Simulation summary

- spinel Sc2ZnSe4: DFT (r2SCAN) mass density 4.70 g/cc, decomposition energy (negative if stable) 14 meV atom⁻¹, cohesive energy per atom 4.44 eV atom⁻¹
- BiPbCsS3 (P21/m): r2SCAN, of the electrons alone, at long wavelengths double refraction 0.587, refractive index 2.862
- CaLi2TeI2 (I4/mmm): hybrid DFT (HSE06) calculated bandgap 3.15 eV
- PbCl2 (P-3m1): r2SCAN+rVV10 average volume per atom 30.7 A^3/atom [experiment: PbCl2 (Pnma): volume 25.91 Å³/atom (diffraction)]
- BaIn2Br4 (C2): r2SCAN+rVV10 formation energy per atom -1.47 eV atom⁻¹
- Sr2BiSbO6 (P21/c): DD-r2SCANH with spin-orbit coupling calculated bandgap 3.56 eV
- Ca3La2YO12B3 (C2): DFT (r2SCAN) mass density 4.27 g/cc, cohesive energy per atom 6.68 eV atom⁻¹
- In3AgSe5 (C222): r2SCAN+rVV10 electron density-of-states effective mass 0.12 m0, smallest principal value of the conduction-band effective mass tensor 0.11 m0, electron effective mass in the heaviest direction 0.14 m0, interband spacing to the next-higher band at the electron band edge 1.40 eV, valence-band DOS effective mass 1.25 m0, effective hole mass m_h* along the direction of smallest mass 0.63 m0
- ZrSiO (P4/nmm): DFT (r2SCAN) energy width ΔE of the transparent range above the lowest plasmon resonance 0.00 eV, width of the hyperbolic energy window 1.17 eV, C* 7, lightness in CIE L*a*b* colour space 72, redness (a*) -6, CIELAB yellow-blue coordinate b* 3
- In4MgNa2 (I4/mmm): DFT (r2SCAN) formation energy per atom -0.19 eV atom⁻¹
- Al2Co2YC (P4/mmm): DFT (r2SCAN) (remark: the magnetic order is undecided) site magnetic moment (max.) 0.86 μ_B, μ_0M 0.25 T, abs((N_↑ − N_↓)/(N_↑ + N_↓)) at E_F 27 %, energy of the lowest non-ferromagnetic order relative to the ferromagnetic state 1.7 meV per magnetic atom
- SnCaAsBr3 (P3m1): r2SCAN+rVV10 (remark: or more) m_h* along the heaviest direction 50 m0